* SnS (Pnma, no. 62), -2.4% biaxial strain in the (010) plane: PBEsol longest Sn–neighbour distance in the first coordination sphere 2.687 Å, (010) out-of-plane strain 1.622 %
* MnTe, sheet: PBEsol net spin moment 0.7 Bohr magnetons per atom
* rock-salt GeSe (Fm-3m): PBE atomic volume 23 Å³ per atom; vs experiment: GeSe (Pnma): volume = 22.91 Å³/atom (diffraction)
* Ba2TiSnO6 (P4/mmm), -2% biaxial strain in the (001) plane: PBE strain energy E$_{s}$ 11.12 meV/atom, direction-averaged in-plane stress σ$_{ip}$ (positive for tension) -6.569 GPa
* ScAl$_{3}$O$_{6}$ (R$\bar{3}$, no. 148), on the lattice of GaAl3O6: MACE-MPA-0+D3(BJ) (machine-learned potential) bulk modulus 228 GPa
* CsInMoS$_{4}$ (F$\bar{4}$3m, no. 216): r2SCAN ΔE$_{f}$ -0.6 eV/atom
* Y$_{3}$BiO$_{4}$Se$_{2}$ (Amm2, no. 38): r2SCAN unit-cell edge length a 5.424 Å, b 5.429 Å, lattice parameter c 12.11 Å, volumetric mass density 6.499 g cm⁻³, nearest-neighbor distance averaged over all atoms 2.433 Å, shortest Y nearest-neighbour distance 2.225 Å
* PbSi$_{2}$CGe$_{2}$ (Imm2, no. 44): PET-OMat-S (machine-learned potential) (remark: doubtful: it relaxed to a cell whose proportions differ from the given one's by over 8%) lowest Γ-point phonon frequency excluding acoustic modes (imaginary reported as negative) 44.02 1/cm
* HgGa2S4 (Ama2), +2.4% biaxial strain in the (001) plane: r2SCAN strain energy E$_{s}$ 3.341 meV/atom, direction-averaged in-plane stress σ$_{ip}$ (positive for tension) 0.991 GPa
* chalcopyrite CdGeAs$_{2}$ (I$\bar{4}$2d, no. 122): PBEsol (remark: without LO-TO splitting) top zone-centre optical mode 258 1/cm; vs experiment: highest zone-centre phonon = 273.7 cm⁻¹ (room-temperature micro-Raman)
* TlAlAs$_{2}$ (P4/mmm, no. 123), at 1.5 GPa: PBEsol atomic volume 21 Å³ per atom
* anatase VO2 (I41/amd), on the lattice of TiO2: PBEsol density of states within about 0.2 eV of the Fermi energy 0.733 states/eV per atom, spin polarization around the Fermi energy 99.96 %, highest spin magnetic moment among all atomic sites 1.283 Bohr magnetons
* Ti$_{3}$Mo$_{3}$C$_{2}$N$_{4}$ (P$\bar{3}$m1, no. 164): r2SCAN atomic volume 10 Å³ per atom
* ZnBi$_{2}$O$_{6}$ (Pmn2$_{1}$, no. 31): PBE atomic volume 14 Å³ per atom
* γ-MgH2 (Pbcn), +2% biaxial strain in the (001) plane: vdW-DF-cx (remark: doubtful) directionally averaged hole effective mass (harmonic mean) 1.039 mₑ
* TiAl2 (Cmmm), +2% uniaxial strain along [010]: PBE longest Ti–neighbour distance in the first coordination sphere 3.053 Å, average lateral strain -0.427 %
* Nb$_{6}$CP$_{5}$ (P2/m, no. 10): PET-OMat-S (machine-learned potential) ΔE$_{f}$ -0.6 eV/atom
* rock salt SiC (Fm$\bar{3}$m, no. 225): PBE+D3 atomic volume 8 Å³ per atom; vs experiment: SiC (R3m): volume = 10.33 Å³/atom (diffraction)
* HfPtSi$_{2}$ (Pmn2$_{1}$, no. 31): PBEsol atomic volume 15 Å³ per atom
* face-centered cubic Pt: LDA atomic volume 15 Å³ per atom; vs experiment: volume = 15.08 Å³/atom (diffraction)
* RuNiSi2 (P4/mmm), at 3 GPa: r2SCAN lowest Γ-point phonon frequency excluding acoustic modes (imaginary reported as negative) 129.0 1/cm
* wurtzite LiF: TPSS (remark: doubtful: it includes the strain energy of another functional's geometry) relative energy (rocksalt phase = 0) 14.32 meV/atom
* HfW2Ti5C8 (C2/m), +3.38% shear strain between [010] and [001]: PBE density of states within about 0.4 eV of the Fermi energy 0.279 states/eV per atom, strain energy E$_{s}$ 7.694 meV/atom, shearing stress 6.905 GPa
* CdSiP2 (I-42d), on the lattice of CdSiAs2: r2SCAN effective mass of electrons 0.12 mₑ
* cubic perovskite CaVO$_{3}$, at 3 GPa: LDA calculated band gap 0.0 eV
* RuNb$_{2}$N$_{3}$ (P$\bar{3}$m1, no. 164): PBE density of states within about 0.2 eV of the Fermi energy 0.365 states/eV per atom
* Cs$_{2}$WI$_{6}$ (Fm$\bar{3}$m, no. 225): LDA atomic volume 37 Å³ per atom
* Mg2GeZnO4 (R3m): WC ΔE$_{f}$ -2.0 eV/atom
* ordered Hf$_{0.125}$Ti$_{0.875}$Si (Pm, no. 6), -0.8% uniaxial strain along [100]: r2SCAN unit-cell edge length a 4.987 Å, b 3.652 Å, lattice parameter c 13.15 Å, volumetric mass density 5.118 g cm⁻³, nearest-neighbor distance averaged over all atoms 2.482 Å, shortest Si nearest-neighbour distance 2.385 Å
* CdTiO2S (P4/mmm), on the lattice of PbTiO2S: LDA density of states within about 0.2 eV of the Fermi energy 0.148 states/eV per atom
* Ta2O5 (Cm), +3% uniaxial strain along [001]: PBEsol effective mass of electrons 2.34 mₑ
* Pb$_{3}$HfZrTiO$_{9}$ (P3m1, no. 156): PBE (remark: doubtful: it includes the strain energy of another functional's geometry) ΔE$_{f}$ -2.4 eV/atom